Calculated properties

Q: What does EAM (force field) give for Mo1 Ni3 (space group R-3m) (remark: without LO-TO splitting)?
A: The maximum zone-center phonon frequency (no LO-TO splitting) is 285 cm-1.

Task: estimate the SevenNet-0 (machine-learned potential) result for Co2 Ge2 Ta1 Ti1 (space group P4mm) (remark: doubtful: it relaxed to a cell whose proportions differ from the given one's by over 8%; without LO-TO splitting).
Answer: maximum zone-center phonon frequency (no LO-TO splitting) 258 cm-1

Task: estimate the PET-MAD-S 1.6 (machine-learned potential) result for Ag2 Au4 La1 (space group I4/mmm) (remark: without LO-TO splitting).
Answer: maximum zone-center phonon frequency (no LO-TO splitting) 197 cm-1

Q: What does r2SCAN meta-GGA give for CaFe2O4-type strontium indium oxide (-3% biaxial strain in the (010) plane, other dimensions held) (remark: without LO-TO splitting)?
A: The maximum zone-center phonon frequency (no LO-TO splitting) is 654 cm-1.

Task: estimate the r2SCAN meta-GGA result for ZrCuIn2 (space group P4/mmm) (remark: without LO-TO splitting).
Answer: maximum zone-center phonon frequency (no LO-TO splitting) 221 cm-1

Q: What does DFT (PBEsol) give for Ga2 Mg1 N4 Sn1 (space group Pmm2) (remark: without LO-TO splitting)?
A: The maximum zone-center phonon frequency (no LO-TO splitting) is 677 cm-1.

Q: What does PET-OMat-S (machine-learned potential) give for Ba4 Ge4 Mn1 Zn3 (space group I-42m) (remark: without LO-TO splitting)?
A: The maximum zone-center phonon frequency (no LO-TO splitting) is 182 cm-1.

Task: estimate the EAM (force field) result for Au3 Cu5 (space group Cmmm) (remark: without LO-TO splitting).
Answer: maximum zone-center phonon frequency (no LO-TO splitting) 225 cm-1

Task: estimate the r2SCAN meta-GGA result for As2 Ga1 In3 P1 Sb1 (space group Cm) (remark: without LO-TO splitting).
Answer: maximum zone-center phonon frequency (no LO-TO splitting) 299 cm-1

Task: estimate the r2SCAN meta-GGA result for C1 F1 La1 O3 (space group P-62m) (+3.6% shear strain between [0001] and [11-20]) (remark: without LO-TO splitting).
Answer: maximum zone-center phonon frequency (no LO-TO splitting) 1468 cm-1

Q: What does MACE-MPA-0 (machine-learned potential) give for Cu4 La1 Rh2 (space group I4/mmm) (remark: without LO-TO splitting)?
A: The maximum zone-center phonon frequency (no LO-TO splitting) is 238 cm-1.

Task: estimate the PET-OMat-S (machine-learned potential) result for Ca2N2F (space group C2/c) (-2% biaxial strain in the (001) plane) (remark: without LO-TO splitting).
Answer: maximum zone-center phonon frequency (no LO-TO splitting) 1228 cm-1

Task: estimate the PET-MAD-S 1.6+D3(BJ) (machine-learned potential) result for I3 Mg3 P1 (space group Pm) (remark: without LO-TO splitting).
Answer: maximum zone-center phonon frequency (no LO-TO splitting) 410 cm-1

Task: estimate the DFT (PBEsol) result for SrCaAl2Si2O8F2 (space group C2) (-1.5% biaxial strain in the (010) plane) (remark: without LO-TO splitting).
Answer: maximum zone-center phonon frequency (no LO-TO splitting) 952 cm-1

Task: estimate the DFT (PBEsol) result for Cd2 Hg1 Mg1 S4 (space group I-42m) (+1% biaxial strain in the (001) plane) (remark: without LO-TO splitting).
Answer: maximum zone-center phonon frequency (no LO-TO splitting) 336 cm-1

Q: What does HSE06 hybrid DFT give for monoclinic Cu2SiS3 (+5.4% shear strain between [010] and [100]) (remark: without LO-TO splitting)?
A: The maximum zone-center phonon frequency (no LO-TO splitting) is 575 cm-1.

Task: estimate the HSE06 hybrid DFT result for Ta2Si (ditantalum silicide) (space group I4/mcm) (+3% biaxial strain in the (001) plane, other dimensions held) (remark: without LO-TO splitting).
Answer: maximum zone-center phonon frequency (no LO-TO splitting) 426 cm-1

Task: estimate the GFN1-xTB (tight binding) result for gray tin (elemental tin) (+1% biaxial strain in the (110) plane) (remark: without LO-TO splitting).
Answer: maximum zone-center phonon frequency (no LO-TO splitting) 213 cm-1
Experiment gives Sn (alpha-Sn, diamond structure, Fd-3m) a highest zone-centre phonon of 197 cm⁻¹ (film, Raman spectroscopy).

Task: estimate the DFT (PBEsol) result for Cl4 Cs2 Rb1 Tl1 (space group I4/mmm) (+2% uniaxial strain along [001], other dimensions held) (remark: without LO-TO splitting).
Answer: maximum zone-center phonon frequency (no LO-TO splitting) 134 cm-1

Task: estimate the PET-OMat-S (machine-learned potential) result for Cd1 Sb2 (space group I4_122) (remark: without LO-TO splitting).
Answer: maximum zone-center phonon frequency (no LO-TO splitting) 159 cm-1

Q: What does DFT (PBEsol) give for Ba1 Mg2 Sb2 (space group Fddd) (remark: without LO-TO splitting)?
A: The maximum zone-center phonon frequency (no LO-TO splitting) is 279 cm-1.

Task: estimate the HSE06 hybrid DFT result for Ga1 Sc2 Zn1 (space group Fm-3m) (remark: without LO-TO splitting).
Answer: maximum zone-center phonon frequency (no LO-TO splitting) 234 cm-1

Q: What does r2SCAN meta-GGA give for Ge3 O8 Si1 (space group P2/m) (remark: without LO-TO splitting)?
A: The maximum zone-center phonon frequency (no LO-TO splitting) is 893 cm-1.

Q: What does DFT (PBEsol) give for Ti3TaGa2C2 (space group P3m1) (remark: without LO-TO splitting)?
A: The maximum zone-center phonon frequency (no LO-TO splitting) is 685 cm-1.